DFT results

zinc(II) selenide (ZnSe) [F-43m], lattice fixed to that of ZnS by DFT-PBE => theoretical smallest direct gap 1.775 eV; vs experiment: unstrained ZnSe (wurtzite, P63mc): band gap = 2.83 eV
PbGaAlTe4 [I222] by DFT-PBE (remark: doubtful) => theoretical smallest direct gap 1.139 eV
HfSSe [P3m1], -0.5% isotropic strain within the (0001) plane by DFT (r2SCAN) => theoretical smallest direct gap 1.859 eV
ordered Hf0.5Zr0.5O2 [I41/a] by RPBE => theoretical smallest direct gap 4.337 eV
ordered Ge0.5Sn0.5O2 [Cmmm], [010] axis strained uniaxially by +1.5% by HSE06@PBE => theoretical smallest direct gap 2.679 eV
AlSc2N3 [I4/mmm] by PBE0 => theoretical smallest direct gap 2.228 eV
hexagonal lithium phosphide by DFT-PBEsol => theoretical smallest direct gap 2.051 eV
O3-NaO2Sc, +2.4% strain along [0001], no Poisson relaxation by DFT-PBE => theoretical smallest direct gap 4.633 eV
rock-salt NaF [Fm-3m], -2% uniaxial strain along [110] by DFT-PBE => theoretical smallest direct gap 6.133 eV; vs experiment: unstrained NaF (Fm-3m): band gap = 11.5 eV
KO6ScSn2 [Amm2], pressurized to 8 GPa by DFT (r2SCAN) => theoretical smallest direct gap 3.683 eV
Cl4PbSn, 2D slab, uniaxial Δa/a_0 = +1%, with a the shortest lattice vector by HSE06@PBE => theoretical smallest direct gap 3.823 eV
AlN7Y6 [C2/m] by HSE06+D3(BJ)-ATM => theoretical smallest direct gap 1.831 eV
ordered Ga0.5Al0.5P0.5Sb0.5 [Pmm2], +2% biaxial strain parallel to (010), zero out-of-plane strain by PBE0 (remark: doubtful: the step to a band edge, which was taken from another method's bands, may not hold here) => theoretical smallest direct gap 1.595 eV
ordered RuGe0.5Si0.5 [P21], -1% isotropic strain within the (001) plane by hybrid DFT (HSE06) (remark: doubtful: the step to a band edge, which was taken from another method's bands, may not hold here) => theoretical smallest direct gap 0.645 eV; vs experiment: unstrained RuGe0.5Si0.5 (alloy, P213): band gap = 0.2 eV (electrical transport)
AgAsHgS3 [Cc], -1.5% isotropic strain within the (001) plane by HSE06@PBE => theoretical smallest direct gap 2.269 eV; vs experiment: unstrained AgAsHgS3 (Cc): band gap = 1.9 eV (powder)
LiBiS2 [P3m1], at 6 GPa by DFT-PBE => theoretical smallest direct gap 0.929 eV